| Compound | Symmetry | Functional | Remark | Result | observed |
|---|---|---|---|---|---|
| EuPd₂Al | Cmcm, No. 63 | DFT (r2SCAN) | - | ρ_calc 8.10 g cm⁻³; cohesion energy 4.26 eV atom⁻¹; density of states at the Fermi level 0.59 per eV per atom | - |
| MnFe2Au | Pmma | DFT (r2SCAN) | - | magnetization M 0.0 μB per atom | - |
| RbLuO₂ | R-3m, No. 166 | hybrid DFT (HSE06) | - | magnetization M 0.0 μB per atom | - |
| AgFeCl₅ | P-1, No. 2 | r2SCAN+rVV10 | - | largest atomic magnetic moment 3.69 μB; saturation magnetisation μ_0M_s 0.00 T; lowest energy among non-FM spin configurations, referenced to FM -14 meV per magnetic atom | - |
| PdPt₂Zn | Cmmm, No. 65 | DFT (r2SCAN) | - | mean atomic volume 15 Å3/atom | - |
| Cs₂Mn₃Te₄ | Ibam, No. 72 | r2SCAN+rVV10 | - | largest atomic magnetic moment 4.32 μB; saturation magnetisation μ_0M_s 0.00 T; lowest energy among non-FM spin configurations, referenced to FM -207 meV per magnetic atom | - |
| LaAuSe2 | P2/c | DFT-PBEsol | - | magnetization M 0.0 μB per atom | - |
| H₃POCl₂ | P1, No. 1 | r2SCAN+D4 | - | calculated lowest direct bandgap 3.73 eV | - |
| KZrF₅ | I-4m2, No. 119 | DFT (r2SCAN) | - | ρ_calc 2.53 g cm⁻³; decomposition energy ΔEd (compound minus competing phases) 106 meV atom⁻¹; cohesion energy 5.30 eV atom⁻¹ | - |
| LiBi₂SbO₆ | P2₁/c, No. 14 | hybrid DFT (HSE06) | - | calculated band gap Eg 4.2 eV | - |
| ZnAl₂Te₄ (zinc aluminum telluride) | Pmm2, No. 25 | r2SCAN+rVV10 | - | magnetization M 0.0 μB per atom | - |
| Ti₂CoB₂ | Cmmm, No. 65 | DFT (r2SCAN) | - | mean atomic volume 10 Å3/atom | - |
| Cu₂MgZrO₄ | I-4m2, No. 119 | r2SCANh | - | mean atomic volume 11 Å3/atom | - |
| YRuSb | F-43m, No. 216 | DFT (r2SCAN) | - | magnetization M 0.0 μB per atom | - |
| triclinic dimagnesium diborate | - | DFT-PBE | - | magnetization M 0.0 μB per atom | - |
| RaHfF₆ | R-3, No. 148 | hybrid DFT (HSE06) | - | calculated band gap Eg 9.6 eV | - |
| TiSiO₄ (titanium orthosilicate) | F-43m, No. 216 | DFT (r2SCAN) | - | ρ_calc 1.89 g cm⁻³; decomposition energy ΔEd (compound minus competing phases) 85 meV atom⁻¹; cohesion energy 6.54 eV atom⁻¹ | - |
| zinc blende ZnSe | F-43m, No. 216 | r2SCANh | - | mean atomic volume 23 Å3/atom | volume 22.76 Å³/atom (diffraction) |
| EuOCl | R-3m | DFT (r2SCAN) | - | mean atomic volume 21 Å3/atom | EuOCl (P4/nmm): volume 17.54 Å³/atom (diffraction) |
| Al3V(OH)12 | P1 | r2SCAN+rVV10 | the magnetic order is undecided | magnetization M 0.1 μB per atom | - |
| Rb2TaBr6 | I4/mmm | r2SCAN+rVV10 | - | largest atomic magnetic moment 0.59 μB; saturation magnetisation μ_0M_s 0.00 T; lowest energy among non-FM spin configurations, referenced to FM -8 meV per magnetic atom | - |
| TlCd(NO₂)₃ | R3, No. 146 | hybrid DFT (HSE06) | - | calculated lowest direct bandgap 3.89 eV | - |
| Ba₃SrCo₄O₁₂ | Pmm2, No. 25 | r2SCAN+U | the magnetic order is undecided | magnetization M 0.0 μB per atom | - |
| S₂Cl₂ (sulfur monochloride) | Fdd2, No. 43 | r2SCAN+D4 | - | calculated lowest direct bandgap 3.00 eV | - |